Ca2Br3I (P-6m2) by DFT (LDA) → cell volume per atom 38.6 Å^3/atom
MnFePdNi5 (Amm2), -3.6% uniaxial strain along [010] by DFT (PBE) → lattice parameter a 3.666 Å, lattice parameter b 6.981 Å, c 7.378 Å, density ρ 8.982 g cm⁻³, ⟨dNN⟩ 2.482 Å, distance from iron to the closest atom in its first coordination shell 2.450 Å
lead titanium niobium oxide (Pb2TiNbO6) (P4/mmm) by MACE-MPA-0 (machine-learned potential) → lowest Γ-point phonon frequency excluding acoustic modes (imaginary reported as negative) -71.95 cm^-1
CuZr intermetallic (Cm), (100) in-plane biaxial strain of +1% by EAM (force field) (remark: doubtful: it relaxed to a cell whose proportions differ from the given one's by over 8%) → strain energy Es 1.793 meV atom⁻¹, mean in-plane stress (negative in compression) 1.592 GPa
indium aluminum antimonide (In2AlSb3) (C222) by DFT (r2SCAN) → formation energy -0.24 eV atom⁻¹
Ge2SiN4 (P21/m), +3% biaxial strain in the (001) plane by MACE-MPA-0 (machine-learned potential) → strain energy Es 21.41 meV atom⁻¹, mean in-plane stress (negative in compression) 9.079 GPa
GeSi3C4 (Cm) by GFN1-xTB (tight binding) → computed bandgap energy 2.81 eV
lanthanum iron scandium oxide (La2FeScO6) (P4/mmm), 10 GPa by DFT (PBEsol) → lattice parameter a 3.875 Å, c 7.627 Å, density ρ 6.883 g cm⁻³, ⟨dNN⟩ 2.048 Å, distance from iron to the closest atom in its first coordination shell 1.818 Å, longest Fe–X distance (X = first-shell neighbor) 1.937 Å
CdSiO3 (Pmn21), cell parameters taken from ZnSiO3 by optB88-vdW → computed direct band gap 1.603 eV; vs observed: unstrained CdSiO3 (P21/c): band gap = 5.1 eV (powder, 10 K, synchrotron UV-VUV luminescence excitation edge)
Eu2Cu4GeSi3 (P4mm) by PBE+U → lattice parameter a 4.173 Å, c 10.03 Å
barium aluminum zirconium oxide (BaAl2ZrO6) (P4/mmm) by DFT (PBEsol) → formation energy -2.97 eV atom⁻¹
Pb3C2Ge (Cm) by MACE-MPA-0 (machine-learned potential) → cell volume per atom 22.7 Å^3/atom